Calculated properties

When MnFe3Ga2 (space group No. 15) is calculated with DFT (r2SCAN), the volume is 12.6 Å³/atom.
We ran r2SCAN+U on FeIn(BO3)2 (space group R-3) and found that its volume is 9.7 Å³/atom.
When trirutile Ta2VO6 is calculated with DFT (r2SCAN), the volume is 11.5 Å³/atom. As measured, Ta2VO6 (P42/mnm) has a volume of 11.05 Å³/atom (diffraction).
When ScZr3N4 (space group No. 65) is calculated with DFT (r2SCAN), the volume is 11.9 Å³/atom.
When ZnSnSbP (space group No. 9) is calculated with optB86b-vdW, the volume is 26.9 Å³/atom.
We ran r2SCAN+rVV10 on NbVO5 (space group No. 62) and found that its volume is 16.4 Å³/atom.
When Sr4Pd5ZnP6 (space group No. 71) is calculated with DFT (r2SCAN), the volume is 19.2 Å³/atom.
We ran DFT (r2SCAN) on Sc3Ge2S (space group No. 71) and found that its volume is 19.9 Å³/atom.
We ran DFT (r2SCAN) on Mg3Mn2Co7 (space group No. 166) and found that its volume is 13.6 Å³/atom.
When Y2CuGe3 (space group No. 191) is calculated with r2SCAN+rVV10, the volume is 19.7 Å³/atom.
We ran DFT (r2SCAN) on scandium oxyorthosilicate (space group No. 2) and found that its volume is 11.6 Å³/atom.
When magnesium aluminate (space group No. 74) is calculated with DFT (r2SCAN), the volume is 9.3 Å³/atom. In experiments on MgAl2O4 (Fd-3m), the volume is 9.45 Å³/atom (diffraction).
We ran r2SCAN+rVV10 on Tm2S3 (space group Pnma) and found that its volume is 20.3 Å³/atom. Measurements on Tm2S3 (R-3c) find a volume of 24.11 Å³/atom (diffraction).
We ran r2SCAN+rVV10 on monoclinic zinc diarsenide and found that its volume is 22.9 Å³/atom. As measured, it has a volume of 23.29 Å³/atom (diffraction).
We ran DFT (r2SCAN) on Ni3Zn4 (space group P63/m) and found that its volume is 11.9 Å³/atom.
When Hg2Sn2Sb3As (space group No. 5) is calculated with r2SCAN+rVV10, the volume is 32.7 Å³/atom.
When MgHgZn2S4 (space group No. 121) is calculated with DFT (r2SCAN), the volume is 21.8 Å³/atom.
When zirconium tritelluride (space group No. 11) is calculated with r2SCAN+D4, the volume is 29.9 Å³/atom. When it is measured, the volume is 28.95 Å³/atom (293 K, diffraction).
We ran DFT (r2SCAN) on ordered MgTe0.75Se0.25 (space group No. 31) and found that its volume is 31.8 Å³/atom.
We ran r2SCAN+D4 on Ge2Se3 (space group No. 166) and found that its volume is 22.3 Å³/atom.
When calcite-type scandium borate is calculated with DFT (r2SCAN), the volume is 10.0 Å³/atom. Experimentally, it has a volume of 9.93 Å³/atom (diffraction).
We ran r2SCAN+rVV10 on Li12Mg6Ga (space group No. 148) and found that its volume is 20.4 Å³/atom.
We ran HSE06+D3 on Cd3Te2S (space group No. 9) and found that its volume is 30.1 Å³/atom.
We ran r2SCAN+rVV10 on zinc silicate-II and found that its volume is 11.2 Å³/atom. Experimentally, Zn2SiO4 (R-3) has a volume of 12.52 Å³/atom (diffraction).
When NaLa(CO3)2 (space group No. 26) is calculated with r2SCAN+rVV10, the volume is 11.8 Å³/atom.
We ran DFT-PBEsol on HfCuSiAs (space group No. 129) and found that its volume is 15.5 Å³/atom.
We ran DFT (r2SCAN) on Mg6GaO8 (space group No. 225) and found that its volume is 9.8 Å³/atom.
When Cu2CdSnTe2Se2 (space group C2) is calculated with hybrid DFT (HSE06), the volume is 27.6 Å³/atom.
When Pd5SnSe2 (space group No. 139) is calculated with DFT (r2SCAN), the volume is 18.7 Å³/atom.
When TiV2O7 (space group No. 205) is calculated with DFT-PBEsol, the volume is 15.8 Å³/atom.
We ran r2SCANh on ilmenite-type magnesium titanate and found that its volume is 10.2 Å³/atom. In experiments on MgTiO3 (R-3), the volume is 10.25 Å³/atom (diffraction).
When MoRu3 (space group No. 187) is calculated with DFT (r2SCAN), the volume is 14.0 Å³/atom.